Computed values

Within PET-OMat-S (machine-learned potential), ScZn3Ag4 (Im-3m, No. 229) is found to have a Hill-averaged shear modulus G_H of 13.34 GPa, a Hill-averaged Young's modulus of 37.82 GPa, an elastic constant C11 of 79.84 GPa, an elastic constant C12 of 75.26 GPa and an elastic constant C44 of 34.25 GPa.
In the lab, unstrained La2Ti2O7 (P21) shows a volume of 12.65 Å³/atom (diffraction). Within PET-OMAD-S (machine-learned potential), lanthanum dititanate pyrochlore (-1.5% [110] uniaxial strain) is found to have a mean atomic volume of 12.7 Å³/atom.